Computed values

Task: estimate the GFN1-xTB (tight binding) result for WMoSSe3 (P3m1).
Answer: electron effective mass 0.93 electron masses

Task: estimate the LDA result for NiRu3Si8 (Pm-3m).
Answer: bulk modulus 180 GPa

Q: What does rev-vdW-DF2 give for MoCrTe4 (P-6m2) (+1.5% shear strain between [11-20] and [1-100])?
A: The magnetic moment is 0.34 μB per atom.

Q: What does PBEsol give for Sc2V (P-6m2)?
A: The density of states within about 0.2 eV of the Fermi level is 1.113 states/eV per atom, the mean Fermi velocity is 2.503 10⁵ m/s, the spin polarisation near the Fermi level is -44.19 % and the largest spin moment on one atom is 0.942 μB.

Task: estimate the r2SCAN result for ordered Mg0.5Hg1.5GeSe4 (C2) (+0.8% biaxial strain in the (001) plane).
Answer: electron effective mass 0.11 electron masses

Task: estimate the PBE result for TaTiIr4 (F-43m).
Answer: density of states within about 0.2 eV of the Fermi level 1.342 states/eV per atom

Q: What does PBE+U give for Ca4Ni6O13 (Fmm2)?
A: The magnetic moment is 0.00 μB per atom.

Task: estimate the r2SCAN result for Si2N2O (Cmc21).
Answer: hole mass (harmonic mean over directions) 2.430 m_e

Experiment gives PdSi (Pnma) a density of 7.69 g/cm³ and a = 5.599, b = 3.381, c = 6.133 Å (diffraction, on the paper's own axes).
Task: estimate the PBEsol result for MnP-type palladium monosilicide.
Answer: density 7.686 g/cm³, mean distance to the nearest neighbour 2.429 Å, lattice constant a 5.543 Å, lattice constant b 3.446 Å, lattice constant c 6.085 Å and mean distance from the Pd site to its 10 nearest neighbours 2.650 Å

Q: What does PBEsol give for WMoN2 (P-3m1) (+3% uniaxial strain along [0001])?
A: The density of states within about 0.2 eV of the Fermi level is 0.489 states/eV per atom and the mean Fermi velocity is 6.921 10⁵ m/s.

Task: estimate the PBE result for KNaNiF4 (Fmm2) (+2% biaxial strain in the (110) plane).
Answer: largest spin moment on one atom 1.587 μB, energy relative to the unstrained cell 2.089 meV/atom and mean in-plane stress, positive in tension 1.395 GPa

Q: What does PBEsol give for Ag2CoAl (P4/mmm) (at 6 GPa)?
A: The mean Fermi velocity is 3.171 10⁵ m/s.

Q: What does PBEsol give for ordered Na0.75Li0.25Cl0.75I0.25 (R3m) (+2% biaxial strain in the (0001) plane, other dimensions held)?
A: The mean distance to the nearest neighbour is 2.844 Å, the shortest distance from I to its first shell of neighbours is 3.129 Å and the longest distance from I to its first shell of neighbours is 3.129 Å.

Q: What does PBE give for MnZnTe2 (R3m) (remark: not the ground state)?
A: The density of states at the Fermi level is 0.272 states/eV per atom, the mean Fermi velocity is 2.041 10⁵ m/s, the spin polarisation near the Fermi level is -43.45 % and the largest spin moment on one atom is 4.169 μB.

Task: estimate the r2SCAN result for ordered AlTe0.5Se0.5 (P4/mmm) (remark: doubtful).
Answer: density of states within about 0.2 eV of the Fermi level 0.435 states/eV per atom and mean Fermi velocity 8.648 10⁵ m/s

Task: estimate the HSE06@PBE result for W2MoO9 (Cmmm) (-3% biaxial strain in the (001) plane).
Answer: calculated smallest direct gap 2.773 eV

Q: What does LDA give for Ti4V3N7 (C2/m)?
A: The formation energy is -1.94 eV per atom.

Task: estimate the r2SCAN0 result for Ga5InSb6 (P3m1).
Answer: calculated smallest direct gap 1.323 eV

Task: estimate the MACE-MPA-0 (machine-learned potential) result for MnV (P-6m2) (remark: doubtful: it relaxed to a cell whose proportions differ from the given one's by over 8%).
Answer: formation energy 0.07 eV per atom

Task: estimate the PBEsol result for TaZrRuN3 (P-6).
Answer: lattice constant a 5.153 Å, lattice constant c 2.950 Å, density 10.16 g/cm³ and mean distance to the nearest neighbour 2.112 Å

Q: What does PBE0@PBE give for ordered InGa0.5Al0.5O3 (P-6m2) (-2.25% biaxial strain in the (0001) plane, other dimensions held)?
A: The calculated smallest direct gap is 4.577 eV.

Q: What does PBEsol give for HfPtSi (Pnma) (-1.5% uniaxial strain along [001])?
A: The energy relative to the unstrained cell is 3.537 meV/atom and the uniaxial stress, positive in tension is -4.745 GPa.

Q: What does PET-OMat-S (machine-learned potential) give for HfWTi2Si4 (Pm)?
A: The volume is 15.2 Å³ per atom.

Q: What does PBEsol give for TaNb5N6 (Pmm2) (+0.5% biaxial strain in the (100) plane)?
A: The calculated band gap is 0.00 eV.